At the evGW0@r²SCAN level, NaLiAg₂HfS₄ in P4̄2m shows a computed VBM–CBM gap of 3.11 eV.

According to optB86b-vdW, Ti₃Ta₂NbV₃Ru₃ in Cmm2 has a computed VBM–CBM gap of 0.00 eV.

According to optB86b-vdW, In₃Te₄ in R3̄m has a computed VBM–CBM gap of 0.00 eV.

At the HSE06 level, Sn₄AsI₅ in C2/m shows a computed VBM–CBM gap of 0.68 eV.

At the BLYP level, CaSO₂ in Aea2 shows a computed VBM–CBM gap of 1.99 eV.

At the BLYP level, Ca₄Au₄AsP₃ in Imm2 shows a computed VBM–CBM gap of 0.00 eV.

At the PBEsol+SOC level, D022 VPd₃ in I4/mmm (+3% shear strain between [100] and [001]) shows a computed VBM–CBM gap of 0.00 eV.

At the DD-r²SCANH level, CdGa₄P₄Se in R3m (+1% uniaxial strain along [0001], other dimensions held) shows a computed VBM–CBM gap of 2.20 eV.

According to HSE12, CaMg₅As₄ in P3̄m1 (-4.5% biaxial strain in the (10-10) plane) has a computed VBM–CBM gap of 1.50 eV.

At the DD-PBE0 level, RbKAuAs in P21/m shows a computed VBM–CBM gap of 1.77 eV.

According to GW (G0W0@r²SCAN), ReAlGe in P4/nmm has a computed VBM–CBM gap of 0.29 eV.

At the r2SCAN level, half-Heusler titanium cobalt antimonide (-3% uniaxial strain along [110]) shows a computed VBM–CBM gap of 1.04 eV.

According to HSE06, CaZn₂SSe₂ in I4̄m2 has a computed VBM–CBM gap of 2.67 eV.

According to optB88-vdW, zinc-blende calcium telluride has a computed VBM–CBM gap of 2.98 eV. In the lab, CaTe (Fm-3m) shows an optical gap of 4.1 eV.

At the HSE06 level, In₄AuAs₅ in Imm2 shows a computed VBM–CBM gap of 0.00 eV.

At the HSE12s level, Cd₃BeSe₄ in R3m shows a computed VBM–CBM gap of 1.88 eV.